Within r2SCAN meta-GGA, KPrTe4 (space group P4/nbm) is found to have a volume per atom of 36 A^3/atom. In experiments on KPrTe4 (P4/nbm), the volume is 34.89 Å³/atom (diffraction).

TlSnS2 (space group R-3m, No. 166) was studied in r2SCAN meta-GGA, where its volume per atom equals 25 A^3/atom.

Ni3Pt (space group P6_3/mmc, No. 194) was studied in DFT (PBE), where its volume per atom equals 12 A^3/atom.

Mg2Zn3Ga (space group P6_3/mmc, No. 194) was studied in r2SCAN meta-GGA, where its volume per atom equals 16 A^3/atom.

NbV2O6 (space group Pc) was studied in r²SCAN+U, where its volume per atom equals 11 A^3/atom.

Pd3Pb2S2 (space group Imma, No. 74) was studied in r2SCAN meta-GGA, where its volume per atom equals 21 A^3/atom.

CuMn2O4 (space group C2/m, No. 12) was studied in r2SCAN meta-GGA, where its volume per atom equals 10 A^3/atom. Measurements on CuMn2O4 (Fd-3m) find a volume of 10.25 Å³/atom (diffraction).

Within HSEsol, LiGaSiS4 (space group I-4, No. 82) is found to have a volume per atom of 21 A^3/atom.

Within r2SCAN meta-GGA, Bi2Si2O7 (space group P-1, No. 2) is found to have a volume per atom of 14 A^3/atom.

K2PtZn (space group P-3m1, No. 164) was studied in r²SCAN+rVV10, where its volume per atom equals 31 A^3/atom.

Within vdW-DF3-opt2, SrBiO2Br (space group Cmcm) is found to have a volume per atom of 21 A^3/atom. In the lab, SrBiO2Br (Cmcm) shows a volume of 20.88 Å³/atom (diffraction).

Within HSEsol, cubic perovskite CsHgF3 (space group Pm-3m) is found to have a volume per atom of 19 A^3/atom. When CsHgF3 (Pm-3m) is measured, the volume is 19.09 Å³/atom (diffraction).

Within r²SCAN+rVV10, Cs2PbF6 (space group Fm-3m, No. 225) is found to have a volume per atom of 21 A^3/atom.

NaYbSi2O6 (space group C2/c, No. 15) was studied in r2SCAN meta-GGA, where its volume per atom equals 12 A^3/atom.

usovite-type Ba2CaCuFe2F14 was studied in r²SCAN+U, where its volume per atom equals 14 A^3/atom. Experimentally, Ba2CaCuFe2F14 (C2/c) has a volume of 13.65 Å³/atom (diffraction).

Li3Al2CrO6 (space group C2/m) was studied in r2SCAN meta-GGA, where its volume per atom equals 8 A^3/atom.

Bi2Sn2TeCl5 (space group R-3m, No. 166) was studied in r²SCAN+rVV10, where its volume per atom equals 31 A^3/atom.

Within DFT (PBE), PrPt2O4 (space group I4_1/a, No. 88) is found to have a volume per atom of 13 A^3/atom.

Within r²SCAN+U, CsKMnFe4O9 (space group Cmcm, No. 63) is found to have a volume per atom of 13 A^3/atom.

Be3BC (space group Cmcm, No. 63) (no spin) was studied in r2SCAN meta-GGA, where its volume per atom equals 7 A^3/atom.

Within DFT (PBE), Sc3Ti3Al2Ge2 (space group Pmm2, No. 25) is found to have a volume per atom of 18 A^3/atom.

zircon-type YCrO4 was studied in PBE+U, where its volume per atom equals 13 A^3/atom. When it is measured, the volume is 13.17 Å³/atom (diffraction).

Within DFT (PBE), GdIr2B2 (space group Fddd, No. 70) is found to have a volume per atom of 15 A^3/atom. In experiments on GdIr2B2 (Fddd), the volume is 14.56 Å³/atom (diffraction).

MgAuGa (space group P4/nmm, No. 129) was studied in r2SCAN meta-GGA, where its volume per atom equals 18 A^3/atom. In the lab, MgAuGa (P-62m) shows a volume of 17.62 Å³/atom (296 K, diffraction).